When La2FeScO6 (space group P4/mmm) is calculated with PBEsol, the formation enthalpy is -2.92 eV atom⁻¹.

We ran PBE on Co3Ni3Sn4TeS3 (space group Cm) (-1.6% axial strain in the [010] direction) and found that its theoretical VBM–CBM gap is 0.00 eV.

When CaZnO2 (space group P-4m2) is calculated with PBE, the mean atomic volume is 14.9 Å3/atom.

We ran PET-MAD-S 1.6 (machine-learned potential) on CuSn4 (space group Ccce) (remark: doubtful: it relaxed to a cell whose proportions differ from the given one's by over 8%) and found that its mean atomic volume is 24.9 Å3/atom.

We ran HSE06 on Al2PSb (space group P3m1) (on the lattice of Al2AsSb) and found that its theoretical minimum direct band gap is 0.741 eV.

We ran PET-OMat-S (machine-learned potential) on PtCu2Al2 (space group R3m) and found that its formation enthalpy is -0.26 eV atom⁻¹.

We ran GW (G₀W₀@PBE) on Sc2O2Se (space group I4/mmm) (pressure: 6 GPa) and found that its theoretical VBM–CBM gap is 2.65 eV.

We ran PBE on VWO5 (space group I4mm) (in the unit cell of HfWO5) and found that its electronic density of states near the Fermi level (within about 0.2 eV) is 0.346 states/eV per atom, its spin polarization near the Fermi level is 90.11 % and its maximum site-projected spin moment is 0.942 μ_B.

When BaPd2As2 (space group C2/m) (in the unit cell of BaNi2As2) is calculated with PBE, the ⟨dNN⟩ is 2.675 Å and the average distance from the Pd site to its 4 nearest neighbors is 2.516 Å.

Experiment gives BaSnO3 (Pm-3m) a highest zone-centre phonon of 723 cm⁻¹ (cubic perovskite, single crystal, LO3 mode, flux-grown, far-IR spectroscopy). We ran PBEsol on perovskite barium metastannate (remark: without LO-TO splitting) and found that its top zone-centre optical mode is 611 cm⁻¹.

We ran PBE on Ca2HfZrO6 (space group P4/mmm) (remark: doubtful: it includes the strain energy of another functional's geometry) and found that its formation enthalpy is -3.20 eV atom⁻¹.

We ran PBE on HfCr3N4 (space group Pm-3m) (remark: not the ground state) and found that its net magnetization is 1.03 Bohr magnetons per atom.

In the lab, C (cubic, Fd-3m) shows a transverse speed of sound of 12.304 km/s (0 K). In the lab, C (diamond, Fd-3m) shows a Poisson's ratio of 0.07 (indenter), a Vickers hardness of 10000 kgf/mm², or 98.067 GPa (CVD diamond) and a longitudinal speed of sound of 17.5 km/s. We ran PBEsol on 4H diamond (carbon) and found that its single-crystal elastic constant C33 is 1279 GPa, its single-crystal elastic constant C44 is 479.4 GPa, its νH is 0.078, its theoretical Vickers hardness (Hv, empirical model) is 80.05 GPa, its aggregate compressional wave velocity VP is 18.08 km s⁻¹ and its vt (polycrystal) is 12.23 km s⁻¹.

When ZrSiO4 (phase not stated) is measured, the formation enthalpy is -2024 kJ/mol (single crystal, 298.15 K, derived from oxide decomposition equilibrium). When ZrSiO4 (space group P-3m1) is calculated with SevenNet-l3i5 (machine-learned potential), the formation enthalpy is -2.80 eV atom⁻¹.

When ordered Sn0.25Si0.75O2 (space group C2/m) ((100) in-plane biaxial strain of +1%, no out-of-plane cell relaxation) is calculated with PBE, the orientationally averaged effective hole mass (harmonic average) is 1.391 mₑ, the strain energy is 3.201 meV per atom and the average in-plane normal stress (+ tensile, − compressive) is 6.128 GPa.

When SrTl (space group Pm-3m) is calculated with PBE (remark: without LO-TO splitting), the top zone-centre optical mode is 86 cm⁻¹.

Experimentally, RbCl (Fm-3m) at ambient pressure has a volume of 35.60 Å³/atom (diffraction). When rock-salt rubidium chloride (space group Fm-3m) (pressure: 1.5 GPa) is calculated with PBE, the mean atomic volume is 34.7 Å3/atom.

When Si4CGe3 (space group Amm2) (+1.6% uniaxial strain along [010]) is calculated with PET-OMat-S (machine-learned potential), the strain energy is 2.425 meV per atom and the tension-positive uniaxial stress is 2.497 GPa.

We ran PBEsol on In4AlGaAs2Sb4 (space group Cm) ((010)-plane biaxial strain: -1%) and found that its strain energy is 1.868 meV per atom and its average in-plane normal stress (+ tensile, − compressive) is -0.970 GPa.

When LaAgV2O6 (space group P4/mmm) (pressure: 8 GPa) is calculated with PBEsol, the electronic density of states near the Fermi level (within about 0.2 eV) is 0.361 states/eV per atom and the maximum site-projected spin moment is 0.366 μ_B.

When GaB7N8 (space group Imm2) (pressure: 0.5 GPa) is calculated with r2SCAN+D4, the theoretical VBM–CBM gap is 1.51 eV.

When SrNi2AuGe (space group P4/nmm) is calculated with PBE, the mean atomic volume is 18.7 Å3/atom.

We ran PBEsol on Cd2MgSe3 (space group I-4m2) (remark: without LO-TO splitting) and found that its top zone-centre optical mode is 289 cm⁻¹.

When Gd2O3 (Ia-3) is measured, the volume is 15.70 Å³/atom (diffraction). We ran PBE on gadolinium sesquioxide (space group Ia-3) and found that its mean atomic volume is 16.0 Å3/atom.

When GeTiSe4 (space group Cmmm) is calculated with LDA, the electronic density of states near the Fermi level (within about 0.2 eV) is 0.458 states/eV per atom.

We ran PBE on MnZnS2 (space group Cm) ((001) in-plane biaxial strain of +1.5%, no out-of-plane cell relaxation) and found that its maximum site-projected spin moment is 4.196 μ_B.

We ran PBEsol on CsRbSnF6 (space group P3m1) and found that its formation enthalpy is -2.77 eV atom⁻¹.

When NbZrC2 (space group R-3m) (in the unit cell of HfZrC2) is calculated with SCAN, the theoretical VBM–CBM gap is 0.00 eV.

When SnSi4CGe4 (space group R3m) (at 2 GPa) is calculated with GFN1-xTB (tight binding), the electronic density of states near the Fermi level (within about 0.2 eV) is 0.130 states/eV per atom.

We ran PBEsol on Ga5AlAs6 (space group Cm) ([001] axis strained by +1.6%, remaining dimensions unchanged) and found that its theoretical minimum direct band gap is 0.405 eV.

In experiments on Y2O3 (cubic, Ia-3), the band gap is 5.6 eV. We ran LDA on A-type Y2O3 (space group P-3m1) and found that its theoretical minimum direct band gap is 4.548 eV.

When a 2D sheet of VSnSe4 (uniaxial strain of +2% in the sheet plane, transverse to the shortest primitive vector, no Poisson relaxation) is calculated with PBE (remark: doubtful), the net magnetization is 0.13 Bohr magnetons per atom.